GGA-PBE run on C15 ZrMo2 in Fd-3m, +1.2% biaxial strain in the (001) plane finished: electronic density of states near the Fermi level (within about 0.2 eV) = 0.570 states/eV per atom, strain energy = 3.748 meV/atom, average in-plane stress (tensile positive) = 2.665 GPa
GGA-PBE run on Hg2S in Pn-3m (remark: doubtful) finished: electronic density of states near the Fermi level (within about 0.2 eV) = 0.702 states/eV per atom
GGA-PBE run on B2 AlIr (remark: doubtful) finished: electronic density of states near the Fermi level (within about 0.2 eV) = 0.286 states/eV per atom
GGA-PBEsol run on rock-salt zirconium(III) nitride in Fm-3m, external pressure of 10 GPa finished: electronic density of states near the Fermi level (within about 0.2 eV) = 0.313 states/eV per atom, Fermi velocity averaged over the Fermi surface = 10.69 10⁵ m/s, intraband plasma frequency ωp (isotropic average) = 9.157 eV, (ρλ)_avg over directions = 6.426 10⁻¹⁶ Ω m² [observed: ZrN (Fm-3m): plasma energy 7.66 eV (film, 295 K, Drude-Lorentz fit to published optical spectra)]
r²SCAN run on PdSiGe in I-4m2, on the lattice of PdPtGe finished: electronic density of states near the Fermi level (within about 0.2 eV) = 0.327 states/eV per atom, Fermi velocity averaged over the Fermi surface = 6.614 10⁵ m/s
GGA-PBEsol run on ScRh3B in Pm-3m finished: electronic density of states near the Fermi level (within about 0.2 eV) = 0.625 states/eV per atom, intraband plasma frequency ωp (isotropic average) = 3.767 eV, (ρλ)_avg over directions = 11.92 10⁻¹⁶ Ω m²
PBE+SOC run on Mo3Ti2 in R-3m finished: electronic density of states near the Fermi level (within about 0.2 eV) = 0.931 states/eV per atom
r²SCAN run on L12 Ag3Mg, -0.8% equibiaxial strain in (001) finished: electronic density of states near the Fermi level (within about 0.2 eV) = 0.266 states/eV per atom, Fermi velocity averaged over the Fermi surface = 13.26 10⁵ m/s, intraband plasma frequency ωp (isotropic average) = 8.932 eV, intraband plasma frequency ωp (E ∥ ab) = 8.883 eV, Drude plasma frequency for light polarized along c = 9.029 eV, (ρλ)_avg over directions = 8.655 10⁻¹⁶ Ω m²
GGA-PBEsol run on rock-salt scandium monoantimonide finished: electronic density of states near the Fermi level (within about 0.2 eV) = 0.184 states/eV per atom, Fermi velocity averaged over the Fermi surface = 7.014 10⁵ m/s, Hill-averaged shear modulus GH = 37.16 GPa, aggregate Young's modulus Y (VRH) = 95.14 GPa, elastic tensor component C11 = 169.0 GPa, elastic tensor component C12 = 23.62 GPa
GGA-PBE run on Pd in Fm-3m finished: electronic density of states near the Fermi level (within about 0.2 eV) = 2.258 states/eV per atom, Fermi velocity averaged over the Fermi surface = 2.777 10⁵ m/s, intraband plasma frequency ωp (isotropic average) = 7.033 eV, (ρλ)_avg over directions = 4.355 10⁻¹⁶ Ω m² [observed: plasma energy 6.5 eV (crystalline, Drude fit)]
GGA-PBE run on Na in Im-3m finished: electronic density of states near the Fermi level (within about 0.2 eV) = 0.465 states/eV per atom, Fermi velocity averaged over the Fermi surface = 10.49 10⁵ m/s, intraband plasma frequency ωp (isotropic average) = 6.037 eV, (ρλ)_avg over directions = 13.98 10⁻¹⁶ Ω m² [observed: plasma energy 5.91 eV (from optical plasma edge, core polarisation neglected)]
GGA-PBE run on epsilon-titanium(II) hydride finished: electronic density of states near the Fermi level (within about 0.2 eV) = 0.521 states/eV per atom, relative energy (fluorite-type polymorph taken as zero) = -0.66 meV/atom
GGA-PBE run on CaPd in Pm-3m, on the lattice of CaCd finished: electronic density of states near the Fermi level (within about 0.2 eV) = 0.435 states/eV per atom, Fermi velocity averaged over the Fermi surface = 6.611 10⁵ m/s, Hill-averaged shear modulus GH = 10.91 GPa, aggregate Young's modulus Y (VRH) = 26.41 GPa, elastic tensor component C11 = 36.20 GPa, elastic tensor component C12 = 4.68 GPa
r²SCAN run on NbW3 in Pm-3m finished: electronic density of states near the Fermi level (within about 0.2 eV) = 1.397 states/eV per atom, Fermi velocity averaged over the Fermi surface = 3.514 10⁵ m/s, intraband plasma frequency ωp (isotropic average) = 7.419 eV, (ρλ)_avg over directions = 4.966 10⁻¹⁶ Ω m²
GGA-PBE run on antiperovskite CdCNi3 in Pm-3m finished: electronic density of states near the Fermi level (within about 0.2 eV) = 0.816 states/eV per atom
GGA-PBEsol run on Al2Ti in Cmcm finished: electronic density of states near the Fermi level (within about 0.2 eV) = 0.722 states/eV per atom, Hill-averaged shear modulus GH = 65.37 GPa, aggregate Young's modulus Y (VRH) = 163.6 GPa, Hill-averaged Poisson ratio = 0.251, longitudinal wave velocity of the polycrystalline aggregate = 7.433 km/s, polycrystalline transverse sound velocity = 4.284 km/s
GGA-PBEsol run on AlNTi2 MAX phase, -3% equibiaxial strain in (0001) finished: electronic density of states near the Fermi level (within about 0.2 eV) = 0.440 states/eV per atom, strain energy = 27.46 meV/atom, average in-plane stress (tensile positive) = -12.02 GPa
WC run on B2 InRh finished: electronic density of states near the Fermi level (within about 0.2 eV) = 0.626 states/eV per atom, Fermi velocity averaged over the Fermi surface = 3.956 10⁵ m/s
GGA-PBE run on Mo in Im-3m, at 10 GPa finished: electronic density of states near the Fermi level (within about 0.2 eV) = 0.610 states/eV per atom, Fermi velocity averaged over the Fermi surface = 8.131 10⁵ m/s
GGA-PBEsol run on Ba2N (dibarium nitride) in R-3m, external pressure of 0.5 GPa finished: electronic density of states near the Fermi level (within about 0.2 eV) = 0.675 states/eV per atom, Fermi velocity averaged over the Fermi surface = 2.798 10⁵ m/s, intraband plasma frequency ωp (isotropic average) = 2.299 eV, intraband plasma frequency ωp (E ∥ ab) = 2.685 eV, Drude plasma frequency for light polarized along c = 1.198 eV, (ρλ)_avg over directions = 27.69 10⁻¹⁶ Ω m²
GGA-PBE run on AlCuTi2 in I4/mmm finished: electronic density of states near the Fermi level (within about 0.2 eV) = 1.166 states/eV per atom, Fermi velocity averaged over the Fermi surface = 3.211 10⁵ m/s
LAK run on Ru2TaTi in P4/mmm finished: electronic density of states near the Fermi level (within about 0.2 eV) = 0.633 states/eV per atom, Fermi velocity averaged over the Fermi surface = 3.306 10⁵ m/s
AM05 run on Ag in Fm-3m, at 3 GPa (remark: doubtful) finished: electronic density of states near the Fermi level (within about 0.2 eV) = 0.259 states/eV per atom
GGA-PBE run on fluorite-type copper dialuminide in Fm-3m finished: electronic density of states near the Fermi level (within about 0.2 eV) = 0.281 states/eV per atom, Fermi velocity averaged over the Fermi surface = 11.45 10⁵ m/s, Hill-averaged shear modulus GH = 54.07 GPa, aggregate Young's modulus Y (VRH) = 136.7 GPa, elastic tensor component C11 = 155.6 GPa, elastic tensor component C12 = 66.96 GPa [observed: CuAl2 (I4/mcm): shear modulus 41.4 GPa (4.2 K, ultrasonic pulse-echo); CuAl2 (theta phase, I4/mcm): Young's modulus 109.9 GPa (4.2 K, pulse-echo-overlap ultrasound)]
DFT-LDA run on TiWN in P4/nmm finished: electronic density of states near the Fermi level (within about 0.2 eV) = 0.801 states/eV per atom
GGA-PBEsol run on Ta3HfC4 in Pm-3m, on the lattice of Ta3TiC4 (remark: doubtful) finished: electronic density of states near the Fermi level (within about 0.2 eV) = 0.267 states/eV per atom
GGA-PBEsol run on Nb3Sb in Pm-3n, external pressure of 9 GPa (remark: doubtful) finished: electronic density of states near the Fermi level (within about 0.2 eV) = 0.450 states/eV per atom
GGA-PBEsol run on α-molybdenum diboride, external pressure of 20 GPa finished: electronic density of states near the Fermi level (within about 0.2 eV) = 0.452 states/eV per atom, Fermi velocity averaged over the Fermi surface = 6.947 10⁵ m/s, Hill-averaged shear modulus GH = 199.3 GPa, aggregate Young's modulus Y (VRH) = 512.6 GPa, elastic tensor component C11 = 725.0 GPa, elastic tensor component C12 = 190.6 GPa [observed: MoB2 (phase not stated) at ambient pressure: Young's modulus 569 GPa]
GGA-PBEsol run on AuCu3-type In3Sc in Pm-3m, using the YIn3 cell parameters finished: electronic density of states near the Fermi level (within about 0.2 eV) = 0.500 states/eV per atom, Fermi velocity averaged over the Fermi surface = 6.305 10⁵ m/s
GGA-PBE run on fluorite-type nickel disilicide, uniaxial strain ε = -0.75% along [001] finished: electronic density of states near the Fermi level (within about 0.2 eV) = 0.298 states/eV per atom, Fermi velocity averaged over the Fermi surface = 6.877 10⁵ m/s, intraband plasma frequency ωp (isotropic average) = 5.635 eV, intraband plasma frequency ωp (E ∥ ab) = 5.658 eV, Drude plasma frequency for light polarized along c = 5.590 eV, (ρλ)_avg over directions = 12.62 10⁻¹⁶ Ω m² [observed: unstrained NiSi2 (Fm-3m): plasma energy 4.6 eV (Drude fit to optical constants); unstrained NiSi2 (Fm-3m): plasma energy 4.6 eV]
RPBE run on fluorite-type NbH2 in Fm-3m finished: electronic density of states near the Fermi level (within about 0.2 eV) = 0.325 states/eV per atom, Fermi velocity averaged over the Fermi surface = 5.507 10⁵ m/s, intraband plasma frequency ωp (isotropic average) = 5.994 eV, (ρλ)_avg over directions = 8.104 10⁻¹⁶ Ω m²
AM05 run on Ti3W5 in R32, using the W5Mo3 cell parameters finished: electronic density of states near the Fermi level (within about 0.2 eV) = 1.119 states/eV per atom